Compound & Symmetry & System & Method & Remark & Result & measured \\
\hline
Cs2Bi2O5 & P1, triclinic & -0.75% uniaxial deformation along [100] & r²SCAN & doubtful: this method may have relaxed the cell to another structure than the given one; without LO-TO splitting & highest Γ-point phonon frequency 610 cm-1 & - \\
magnesite (MgCO3) & - & -4.5% uniaxial deformation along [1-100] & PET-OMat-S+D3(BJ) (machine-learned potential) & - & κl,avg (300 K) 16.72 W m-1 K-1; orientation-averaged phonon thermal conductivity at room temperature for isotopically pure material 17.03 W m-1 K-1 & unstrained MgCO3 (R-3c): thermal conductivity = 7.32 W/(m K) (polycrystal, 99% dense, 308 K, steady state) \\